| Formula | Symmetry | Theory | Remark | Result | observed |
|---|---|---|---|---|---|
| AgV3S6 | P31m | r²SCAN | the magnetic order is undecided | maximum atomic magnetic moment μ_max 1.28 μB; spontaneous magnetization 0.23 T; ferromagnetic stabilization energy relative to the lowest competing magnetic order 0.0 meV per magnetic atom | - |
| SrMnN2 | No. 122 | r²SCAN | - | maximum atomic magnetic moment μ_max 2.50 μB; spontaneous magnetization 0.62 T; absolute spin polarisation at the Fermi level 100 %; ferromagnetic stabilization energy relative to the lowest competing magnetic order 9.8 meV per magnetic atom | - |
| Mn2CoGe | No. 44 | r²SCAN | - | maximum atomic magnetic moment μ_max 3.50 μB; spontaneous magnetization 0.00 T; absolute spin polarisation at the Fermi level 0.0 %; ferromagnetic stabilization energy relative to the lowest competing magnetic order -43 meV per magnetic atom | Mn2CoGe (F-43m): saturation moment per atom = 0.7475 μB (polycrystal, 5 K, SQUID) |
| Nb2V2O7F5 | No. 1 | r2SCAN+rVV10 | - | maximum atomic magnetic moment μ_max 0.61 μB; spontaneous magnetization 0.00 T; ferromagnetic stabilization energy relative to the lowest competing magnetic order -1 meV per magnetic atom | - |
| LaMoN3H2 | No. 99 | r²SCAN | the magnetic order is undecided | maximum atomic magnetic moment μ_max 0.16 μB; spontaneous magnetization 0.05 T; absolute spin polarisation at the Fermi level 2 %; ferromagnetic stabilization energy relative to the lowest competing magnetic order 1 meV per magnetic atom | - |
| orthorhombic perovskite NaVF3 | - | GGA-PBE | - | maximum atomic magnetic moment μ_max 2.21 μB; spontaneous magnetization 0.00 T; ferromagnetic stabilization energy relative to the lowest competing magnetic order -6 meV per magnetic atom | - |
| La2CrO4 | No. 87 | r2SCAN+U | - | maximum atomic magnetic moment μ_max 2.84 μB; spontaneous magnetization 0.00 T; ferromagnetic stabilization energy relative to the lowest competing magnetic order -188 meV per magnetic atom | - |
| barium cobalt orthosilicate | No. 146 | r2SCAN+U | - | maximum atomic magnetic moment μ_max 2.50 μB; spontaneous magnetization 0.00 T; ferromagnetic stabilization energy relative to the lowest competing magnetic order -1 meV per magnetic atom | - |
| Fe2O3 | C2/m | r²SCAN | - | maximum atomic magnetic moment μ_max 3.73 μB; spontaneous magnetization 0.00 T; ferromagnetic stabilization energy relative to the lowest competing magnetic order -388 meV per magnetic atom | Fe2O3 (maghemite (γ)): saturation magnetisation = 0.528 T; Fe2O3 (α, corundum, R-3c): ordered moment = 5 μB (for Fe) |
| Fe3Rh | No. 225 | r²SCAN | - | maximum atomic magnetic moment μ_max 3.12 μB; spontaneous magnetization 2.22 T; absolute spin polarisation at the Fermi level 36 %; ferromagnetic stabilization energy relative to the lowest competing magnetic order 173 meV per magnetic atom | Fe0.75Rh0.25 (alloy): saturation moment per atom = 2.39 μB (0 K) |
| perovskite CaTcO3 | - | r²SCAN | - | maximum atomic magnetic moment μ_max 1.53 μB; spontaneous magnetization 0.00 T; ferromagnetic stabilization energy relative to the lowest competing magnetic order -241.1 meV per magnetic atom | - |
| BaMn2As2O | No. 123 | r²SCAN | - | maximum atomic magnetic moment μ_max 3.77 μB; spontaneous magnetization 0.00 T; absolute spin polarisation at the Fermi level 0.0 %; ferromagnetic stabilization energy relative to the lowest competing magnetic order -59 meV per magnetic atom | - |